First-principles data

PBE predicts that LaY2S3 (Immm) has a density of 5.072 g/cc, a mean distance to the closest neighbouring atom of 2.776 angstrom, a cell length a of 3.969 angstrom, a b of 5.667 angstrom, a lattice parameter c of 12.02 angstrom and a mean interatomic distance between lanthanum and its 6 nearest neighbouring atoms of 2.888 angstrom. r2SCAN gives the (100) PdNiGe$_2$ surface (Pmn2$_1$, no. 31) (film thickness 3.5 Å) a work function φ of 4.99 eV. PET-OMat-S (machine-learned potential) gives the (10$\bar{1}$1) t-tellurium surface (film thickness 11.6 Å) a specific surface energy of 0.23 J m-2. optB88-vdW predicts that an O atom occupying a F lattice site in calcium fluoride (Fm$\bar{3}$m, no. 225) (on 1 of 16 sublattice sites) has a net spin magnetization integrated over the cell of 1 Bohr magnetons and a largest on-site spin moment of 0.802 Bohr magnetons. PBEsol gives Cu2SnS3 (Cc) a volume of 19.5 Å^3/atom. As measured, it has a volume of 20.06 Å³/atom (293 K, diffraction). HSE03 gives the (100) Ge$_2$Si surface (I$\bar{4}$m2, no. 119) (hydrogen-terminated film, 8.0 Å thick) an EA of 3.13 eV. r2SCAN predicts that Mg3Sn (Pm-3m) has a cell length a of 4.447 angstrom. In experiments on Mg3Sn (Pm-3m), a = 4.53 Å (nanostructure, aberration-corrected STEM). PBEsol predicts that InGa3P3Sb (P1) has a volume of 23.3 Å^3/atom. PBEsol predicts that the neutral Ti vacancy (site 2 of 2) in ordered Hf$_{0.25}$Ti$_{0.75}$O$_2$ (C222, no. 21) (supercell of 36 atoms) has an average outward relaxation of the first-neighbor shell around the defect of 0.210 angstrom and a largest host-atom relaxation distance of 0.646 angstrom. HSE06@PBE gives a film, in (010) orientation, of indium(I) iodide (roughly 12 Å in thickness, outermost In sites occupied by Na) a calculated E$_g$ of 1.85 eV. PBE gives ZrHfCN (R3m, no. 160) a density of electronic states g(E) within roughly 0.4 eV on either side of the Fermi level of 0.241 states/eV per atom. PBE gives a neutral O interstitial defect in molybdenum mononitride (P6$_3$/mmc, no. 194) (supercell of 32 atoms) (remark: doubtful: the k-mesh, or the interpolation on it, may be too coarse) a density of electronic states g(E) within roughly 0.4 eV on either side of the Fermi level of 0.414 states/eV per atom. PBEsol gives the (100) ordered Sc$_{0.8}$Al$_{0.2}$N surface (C2/m, no. 12) (film thickness 9.0 Å) a specific surface energy of 3.59 J m-2. r2SCAN predicts that the (100) WGeSi surface (C2/m, no. 12) (film thickness 4.0 Å) (remark: doubtful: it includes the strain energy of another functional's geometry) has a specific surface energy of 1.92 J m-2. PBEsol predicts that neutral antisite Te on the S sublattice (site 4 of 4) in Zn$_6$S$_4$SeTe (P3m1, no. 156) (supercell of 36 atoms) has an average outward relaxation of the first-neighbor shell around the defect of 0.218 angstrom and a largest host-atom relaxation distance of 0.222 angstrom. PBEsol predicts that neutral antisite Sc on the Sn sublattice in ScSn$_3$ (P6$_3$/mmc, no. 194) (supercell of 24 atoms) has an average outward relaxation of the first-neighbor shell around the defect of -0.035 angstrom and a largest host-atom relaxation distance of 0.314 angstrom. r2SCAN+rVV10 predicts that an ultrathin sheet of MnCrAl$_2$O$_4$Cl$_4$ (Fmm2, no. 42) (2L) (remark: doubtful) has a valence band maximum below the vacuum level of 6.60 eV. r2SCAN gives the (100) RuCo$_5$ surface (C2/m, no. 12) (film thickness 12.2 Å) a net magnetic moment μ of 1.63 μB per atom. r2SCAN predicts that Sr (Im-3m) has a density of electronic states g(E) within roughly 0.4 eV on either side of the Fermi level of 1.359 states/eV per atom, a VRH shear modulus G of 3.34 GPa, an isotropic Young's modulus in the Voigt–Reuss–Hill (VRH) scheme of 9.06 GPa, a c$_{11}$ of 10.71 GPa, a c$_{12}$ of 10.34 GPa and a c$_{44}$ of 10.26 GPa. As measured, Sr (fcc, Fm-3m) has a shear modulus of 6.08 GPa (298 K, annealed) and a Young's modulus of 16 GPa. r2SCAN+D3(BJ) predicts that a neutral N interstitial defect in Bi$_6$Te$_5$Se (P3m1, no. 156) (36-atom cell, chemical potentials of the pure elements) (remark: doubtful: it includes the strain energy of another functional's geometry) has a formation energy of 2.52 eV. r2SCAN predicts that In substituting for Mo (site 2 of 2) in TiMoN2 (P3m1) (1 in 8) has a density of electronic states g(E) within roughly 0.4 eV on either side of the Fermi level of 0.504 states/eV per atom. PET-OMat-S (machine-learned potential) gives the (110) ordered Rb$_{0.5}$K$_{0.5}$Cl surface (P4/mmm, no. 123) (film thickness 13.1 Å) a specific surface energy of 0.10 J m-2. r2SCAN predicts that a N atom occupying a S lattice site in rock-salt strontium sulfide (Fm$\bar{3}$m, no. 225) (on 1 of 27 sublattice sites) has a net spin magnetization integrated over the cell of 1 Bohr magnetons. HSE06 predicts that an ultrathin sheet of SnSb$_2$S$_2$Te$_2$ (at an in-plane biaxial strain of -0.5%) has a calculated largest gap near E$_F$ of 0.654 eV and a calculated gap between the highest occupied and lowest unoccupied levels of 0.654 eV.